First-principles data

SrPdP (P63/mmc, No. 194), As_P, 1 of 8 replaced / PET-MAD-S 1.6 (machine-learned potential) / substitutional energy 0.1 eV
ZrNiSi (Imm2, No. 44), Hf_Zr (site 1 of 2), 1 of 8 replaced / TM (remark: doubtful: it includes the strain energy of another functional's geometry) / substitutional energy 0.1 eV
Na2AuCoO4 (Amm2), (010) surface, 9.0 Å film / r2SCAN (remark: not the ground state) / average nearest-neighbour interatomic distance 1.968 Å / z_max − z_min of the slab's atomic positions 7.082 Å / shortest interatomic distance 1.822 Å
KGaSe2 (C2/c, No. 15), (001) surface plane, d_slab = 5.4 Å / HSE06 / calculated lowest direct band-gap energy E_dir 3.510 eV
YTaN2O (Pmc21), (110) surface, 9.4 Å film / HSEsol / calculated lowest direct band-gap energy E_dir 3.552 eV [experiment: bulk YTaN2O (alloy, Pnma): band gap = 2.1 eV (diffuse reflectance)]
Nb2Sn3 (Cmce, No. 64), (010) surface plane, d_slab = 10.1 Å / HSE06 / DOS within ~0.2 eV of E_F 0.455 states/eV per atom
Ca5Sb3 (P63/mcm), In substituting for Sb, 1 in 12 / PBEsol / substitutional energy 1.7 eV
RbY2TlS4 (P-6m2), (11-20) surface, 8.0 Å film / HISS / conduction band minimum below the vacuum level 1.7 eV
Au2Ag3Zn6 (C2/m, No. 12), (100) surface plane, d_slab = 6.2 Å / GAM (remark: doubtful) / DOS within ~0.2 eV of E_F 0.262 states/eV per atom
MgSc4PdCu2 (R-3m, No. 166), (11-20) surface plane, d_slab = 4.7 Å / HSE12s / calculated energy band gap 0.0 eV
AgRh3Ni3Pt2 (Cm, No. 8) / PET-OMat-S (machine-learned potential) / incompressibility 186 GPa
CaNi3Al2 (P6/mmm, No. 191) / vdW-DF3-opt2 / DOS within ~0.4 eV of E_F 0.447 states/eV per atom
HfZrCu6 (R-3, No. 148), (11-20) surface plane, d_slab = 3.7 Å / PBEsol / workfunction 4.8 eV
Ba2CuZn7 (P-4m2) / PET-MAD-S 1.6 (machine-learned potential) (remark: doubtful: it relaxed to a cell whose proportions differ from the given one's by over 8%) / ΔE_f -0.2 eV/atom
Rb2PdF6 (Fm-3m, No. 225), (111) surface plane, d_slab = 19.8 Å / BEEF-vdW / ionization potential 7.3 eV
Sb4STe5, atomically thin sheet / r2SCAN (remark: doubtful) / ionization potential 5.1 eV
VIr8 (I4/mmm), neutral V-on-Ir antisite (next to 11 Ir and 1 V), 27-atom cell / r2SCAN / DOS within ~0.4 eV of E_F 0.887 states/eV per atom
Hf2Se3Te (Pm) / HSE06+D3 / lattice parameter along the a axis 6.512 Å / b-axis lattice constant 3.792 Å / lattice constant c 6.557 Å / density 7.400 g/cm³ / average nearest-neighbour interatomic distance 2.691 Å / lattice parameter β (conventional cell) 90.28 °
Sc3RhNi2Sn3, film, in (10-10) orientation,, ~13 Å thick, indexed on the ordered crystal's axes, outermost Sc replaced by Hf / optB88-vdW / calculated energy band gap 0.0 eV
beta′-Mg9Si5, Pb_Si (site 3 of 3), 1 of 10 replaced / HSE06 / DOS within ~0.4 eV of E_F 0.066 states/eV per atom
Pb6SnSe4Te3 (Cm, No. 8), neutral V_Te (site 3 of 3), vs. pure elements, 42 atoms/cell / HSE06 (remark: doubtful: it includes the strain energy of another functional's geometry) / energy of formation 2.1 eV
MnCo4Ga5 (P4/mmm) / PBEsol / DOS within ~0.2 eV of E_F 0.474 states/eV per atom / near-E_F spin polarization 1.52 % / Voigt–Reuss–Hill shear modulus 81.04 GPa / Young's modulus (Voigt–Reuss–Hill average) 211.6 GPa / elastic tensor component C11 282.2 GPa / elastic tensor component C12 121.9 GPa
SrTlO2Br (P21/m, No. 11), (001) surface plane, d_slab = 16.4 Å / PBEsol / ionization potential 5.3 eV
InAlS2 (I4/mcm, No. 140), (100) surface plane, d_slab = 7.8 Å / SCAN+rVV10 / calculated energy band gap 0.0 eV
Ba2NCl (R-3m, No. 166), Te_Cl, 1 of 7 replaced / PBEsol / calculated maximum bandgap in the neighbourhood of the Fermi energy 0.946 eV / calculated gap between the highest occupied and lowest unoccupied levels 0.000 eV
SrAu3 (R-3m, No. 166), (11-20) surface plane, d_slab = 9.3 Å / AM05 / γ_surf 1.0 J/m²
Ag3PSe4 (P-43n, No. 218), Si_P, 1 of 4 replaced / LAK (remark: doubtful: it includes the strain energy of another functional's geometry) / substitutional energy -0.8 eV
Nb2Co3Ag (Ama2, No. 40), (010) surface plane, d_slab = 8.3 Å / HSE06 / workfunction 3.8 eV
InHBr (C2/m, No. 12), (010) surface plane, d_slab = 13.1 Å / optB88-vdW / conduction band minimum below the vacuum level 3.4 eV
Ba2ScO4 (I4/mmm, No. 139) / r²SCAN+rVV10 / atomic volume 16 Å³/atom
CuSn2GaO4 (C2/m), neutral Cu vacancy, 32-atom cell / PBEsol / calculated maximum bandgap in the neighbourhood of the Fermi energy 0.965 eV / calculated gap between the highest occupied and lowest unoccupied levels 0.000 eV
La2Rh2Pd (P4/mbm, No. 127), (101) surface plane, d_slab = 12.0 Å / HSE06 / DOS within ~0.2 eV of E_F 0.283 states/eV per atom